First-principles data

According to r²SCAN, Ba2CePdO6 (space group Fm-3m) has a volume of 14.8 Å³ per atom.
At the r²SCAN level, Pb2PtO6 (space group Pmn21) shows a volume of 13.8 Å³ per atom.
At the r²SCAN level, lutetium hydride oxide (space group P4/nmm) shows a volume of 10.0 Å³ per atom.
At the HSE06 level, ordered Mg0.5Hg0.5F2 (space group Cmmm) shows a volume of 13.9 Å³ per atom.
At the r²SCAN+rVV10 level, calcium indium sulfide (space group Imma) shows a volume of 23.9 Å³ per atom. When CaIn2S4 (Fd-3m) is measured, the volume is 22.33 Å³/atom (diffraction).
At the r²SCAN+U level, Bi2Fe2Al2O9 (space group Pbam) shows a volume of 13.0 Å³ per atom.
According to r²SCAN, wolframite-type MnReO4 has a volume of 11.2 Å³ per atom.
According to r²SCAN, Ta3GaC2 (space group P6_3/mmc) has a volume of 13.1 Å³ per atom.
At the r²SCAN level, double perovskite Ba2MgOsO6 shows a volume of 13.2 Å³ per atom.
At the r²SCAN level, TlAgS (space group Pnma) shows a volume of 24.3 Å³ per atom.
According to r²SCAN, CdFeF5 (space group C2/c) has a volume of 14.1 Å³ per atom.
At the r²SCAN+U level, Ba2CoTi2O7 (space group P-42_1m) shows a volume of 17.1 Å³ per atom.
According to PBE, BaI2 (space group P-62m) has a volume of 43.1 Å³ per atom. In the lab, BaI2 (Pnma) shows a volume of 42.18 Å³/atom (diffraction).
At the PBE+U level, BFO (space group Pbam) shows a volume of 13.6 Å³ per atom. As measured, BiFeO3 (R3c) has a volume of 12.40 Å³/atom (10 K, diffraction).
According to r²SCAN, V3C2 (space group Cmcm) has a volume of 9.7 Å³ per atom.
According to r²SCAN, LaYF6 (space group Pmn21) has a volume of 13.2 Å³ per atom.
At the r²SCAN level, Sc3ZnN (space group Pm-3m) shows a volume of 16.9 Å³ per atom.
At the vdW-DF-cx level, NaSnN (space group P63mc) shows a volume of 17.7 Å³ per atom. Experiment gives NaSnN (P63mc) a volume of 17.44 Å³/atom (220 K, diffraction).
According to r²SCAN, RbMnOF (space group Cc) has a volume of 18.3 Å³ per atom.
At the r²SCAN+rVV10 level, (H3O)2NaAl3F12 (space group P6_3/mmc) shows a volume of 10.3 Å³ per atom.
At the r²SCAN+rVV10 level, RbAu2As (space group I41/amd) shows a volume of 32.5 Å³ per atom.
According to HSEsol, KNa2Sb (space group Fm-3m) has a volume of 28.1 Å³ per atom.
According to r²SCAN+rVV10, barium difluoride (space group P6_3/mmc) has a volume of 16.4 Å³ per atom. As measured, BaF2 (Fm-3m) has a volume of 19.86 Å³/atom (diffraction).
According to r²SCAN+rVV10, magnesium diiodide (space group Cmce) has a volume of 34.9 Å³ per atom. When MgI2 (P-3m1) is measured, the volume is 34.18 Å³/atom (150 K, diffraction).